First-principles data

When the (10-10) facet of zinc monoxide (ZnO) (film thickness 5.7 Å) is calculated with HSE06@PBE, the CBM depth below vacuum is 4.44 eV. As measured, it has an electron affinity of 4.6 eV ((10-10) face).